First-principles data

At the MEAM (force field) level, MnFeNi6 in P4/mmm (remark: without LO-TO splitting) shows an ω_max(Γ) of 306 cm^-1.
At the GGA-PBEsol level, Ca2CuFeO4 in #123 ((001)-plane biaxial strain: +3.6%) shows a theoretical band gap of 0.00 eV.
At the PET-MAD-S 1.6 (machine-learned potential) level, Al3InAs4 in #215 (remark: without LO-TO splitting) shows an ω_max(Γ) of 361 cm^-1.
At the GGA-PBEsol level, LiBiO3 in R-3c (-2% biaxial strain in the (0001) plane) shows an out-of-plane strain normal to (0001) of 1.976 %.
At the rev-vdW-DF2 level, MoVS4 in #187 shows a density of electronic states g(E) within roughly 0.2 eV on either side of the Fermi level of 0.361 states/eV per atom, a spin polarization P close to the Fermi level of -31.95 % and a maximum local spin moment of 0.629 μ_B.
At the TPSS level, cubic Mg2Ge (remark: without LO-TO splitting) shows an ω_max(Γ) of 254 cm^-1.
According to vdW-DF-C09, Fe2InO4 in R-3m has a density of electronic states g(E) within roughly 0.2 eV on either side of the Fermi level of 0.536 states/eV per atom, a spin polarization P close to the Fermi level of -88.80 % and a maximum local spin moment of 3.844 μ_B.
According to r²SCAN, Ca3SnI8 in #156 has a me* of 0.44 m_e.
At the HSE03 level, wurtzite GaP in #186 shows a theoretical direct band gap of 1.915 eV. Measurements on GaP (P63mc) find a band gap of 2.19 eV (nanostructure, film, 10 K, photoluminescence excitation).
At the GGA-PBEsol level, CaH12O6Br2 in #150 shows a lowest zone-center optical phonon frequency (negative if imaginary) of 63.16 cm^-1, a one-third of the trace of the high-frequency dielectric tensor of 2.748, a polarization-averaged long-wavelength refractive index of 1.657 and a birefringence Δn (ne − no) of -0.052.
At the PW91 level, In3AlP4 in #156 (remark: doubtful: it includes the strain energy of another functional's geometry) shows an E_f of -0.32 eV/atom.
According to GGA-PBE, L12 PdPt3 has a V/N of 15.5 A^3/atom.
At the GGA-PBE level, InGaAl2O6 in #146 ((0001)-plane biaxial strain: -1%) shows a V/N of 10.0 A^3/atom.
According to GGA-PBEsol, PtPdSe3S in #4 (remark: doubtful: the gap is so narrow that the bands may be inverted) has a hole effective mass (harmonic mean over directions) of 0.604 m_e.
At the HSE03 level, YAlN2 in #123 (with the lattice vectors of ScAlN2) (remark: doubtful: the step to a band edge, which was taken from another method's bands, may not hold here) shows a theoretical band gap of 1.10 eV.
According to GGA-PBE, DyMnSi in #62 has a V/N of 18.4 A^3/atom.
According to MACE-MPA-0 (machine-learned potential), Ta3Nb2N5 in #8 has a Hill shear modulus of 172.5 GPa, an isotropic Young's modulus in the Voigt–Reuss–Hill (VRH) scheme of 453.8 GPa, a Poisson's ratio νH in the Hill approximation of 0.316, a polycrystalline longitudinal sound velocity of 7.255 km s⁻¹, a vt (polycrystal) of 3.766 km s⁻¹ and a Debye temperature (elastic) of 565.9 K.
At the revPBE level, rock-salt KCl in #225 shows a V/N of 35.0 A^3/atom. In experiments on it, the volume is 31.08 Å³/atom (298 K, diffraction).
According to r²SCAN, SrYFe4O7 in #5 has a magnetization M of 0.00 Bohr magnetons per atom.
At the GGA-PBEsol level, MgZnO2 in #115 ((001)-plane biaxial strain: -1.2%) shows a me* of 0.26 m_e.
At the r²SCAN level, SnNb2O6 in R3 (remark: doubtful: it includes the strain energy of another functional's geometry) shows an E_f of -2.59 eV/atom.
At the GGA-PBEsol level, CoNi4Si10 in R-3m (-3% uniaxial strain along [0001]) shows a density of electronic states g(E) within roughly 0.4 eV on either side of the Fermi level of 0.239 states/eV per atom.
According to AM05, TaWN2 in #44 has a density of electronic states g(E) within roughly 0.2 eV on either side of the Fermi level of 0.344 states/eV per atom and a Fermi-surface average of vF of 5.536 10⁵ m/s.
At the PBEsol+U level, TaSbO5 in Pmmm (remark: without LO-TO splitting) shows an ω_max(Γ) of 955 cm^-1.